With r²SCAN, we obtain for the Ho$_2$V$_2$C$_3$(10$\bar{1}$) surface (space group #12) a work function of 4.04 eV.
With r²SCAN, we obtain for Bi3O2S3 (space group C2/m) a density of 7.51 g/cm³, an energy above competing phases of 32 meV/atom and a cohesive energy of 3.46 eV/atom.
Calculations on a tetragonal NdCu2Ge2(103) slab (space group I4/mmm, tetragonal) with r²SCAN yield a work function of 4.02 eV.
Calculations on CuSbP$_2$Se$_6$ (space group #148) with r²SCAN+rVV10 yield a net magnetic moment of 0.00 μB/atom.
With phonons alone in r²SCAN, at 300 K, we obtain for YRuB$_2$ (space group #62) a mean free path of electrons at 300 K in r2SCAN of 1.2 nm.
With r²SCAN+rVV10, we obtain for CuBe$_2$GaTe$_4$ (space group #121) a lattice thermal conductivity along a at 300 K by the Boltzmann equation in r2SCAN of 22.59 W/(m K), a lattice thermal conductivity along b at 300 K by the Boltzmann equation in r2SCAN of 22.59 W/(m K), a lattice thermal conductivity along c at 300 K by the Boltzmann equation in r2SCAN of 18.94 W/(m K), a free path beyond which half of the heat is carried at 300 K by the Boltzmann equation in r2SCAN of 161.6 nm, a mean lattice thermal conductivity with one isotope of each element at 300 K by the Boltzmann equation in r2SCAN of 22.73 W/(m K) and a share of the heat-carrying phonons' scattering that is by four-phonon collisions at 300 K by the Boltzmann equation in r2SCAN of 11.2 %.
With DD-r²SCANH with spin-orbit coupling, we obtain for SrCrO$_4$ (space group #14) a calculated band gap of 5.67 eV. Experiment gives it a band gap of 2.45 eV (monazite-type, optical absorption).
With Meep, on r²SCAN, we obtain for Zr$_3$O (space group #167) a contrast of the mask's dense lines of 93.0 % and a mask's difference in best focus between two pitches of 10.9 nm.